Simulation summary

- Ca3CdS4 [P-43m, No. 215]: DFT (r2SCAN) aa component of the lattice thermal conductivity tensor at 300 K (BTE with r2SCAN force constants) 5.50 W/m-K, κ_L along b at 300 K (r2SCAN, phonon BTE) 5.50 W/m-K, κ_L along c at 300 K (r2SCAN-BTE) 5.50 W/m-K, phonon mean free path at 50% cumulative lattice thermal conductivity at 300 K (BTE, r2SCAN) 20.4 nm, mean κ_lat at 300 K with no phonon–isotope scattering (r2SCAN phonon BTE) 5.57 W/m-K, r2SCAN BTE 4ph share of heat-carrying phonon scattering at T = 300 K 10.3 %
- BiNiO(AsO4) [P-1, No. 2], temperature: 300, mass of: Bi, mass: 59.0: Boltzmann equation in r2SCAN, with Bi's mass set to 59 average phonon linewidth-to-frequency ratio at 300 K from the r2SCAN Boltzmann transport equation with the mass of one element modified 1.95 %, share of κ_lat due to interband phonon tunnelling at 300 K (r2SCAN, Boltzmann equation, mass substitution on one element) 5.70 %, four-phonon scattering fraction for heat-carrying modes at 300 K from the Boltzmann transport equation with r2SCAN and an altered atomic mass for one element 5.5 %, mean free path Λ_50 at which the normalized cumulative κ_lat reaches 0.5 (r²SCAN BTE, one element's mass modified, T = 300 K) 42.4 nm
- hexagonal perovskite Ba5Nb4O15: hybrid DFT (HSE06) static dielectric constant ε_0 104.1 [measured: static permittivity 42 (powder, microwave dielectric resonator)]
- Na2Ta4O11 [R-3c, No. 167]: DFT (r2SCAN) ρ_calc 7.69 g/cc, atomization energy per atom 6.83 eV atom⁻¹ [measured: density 7.706 g/cm³ (natrotantite, calculated from X-ray cell)]
- Sr2Bi2O2Se3 [C2/m, No. 12]: hybrid DFT (HSE06) calculated VBM–CBM gap 1.64 eV
- Ca2Rh2Al [Immm, No. 71]: phonons alone in r2SCAN, at 300 K electron MFP at 300 K 11.9 nm, resistivity due to electron-phonon scattering at 300 K 12.61 μΩ cm
- Pd5SbP [P4/mmm, No. 123]: r2SCAN, from the optical spectrum Drude plasma frequency 4.72 eV
- zirconium triselenide (ZrSe3) [P2_1/m, No. 11]: hybrid DFT (HSE06) calculated min. direct gap 1.38 eV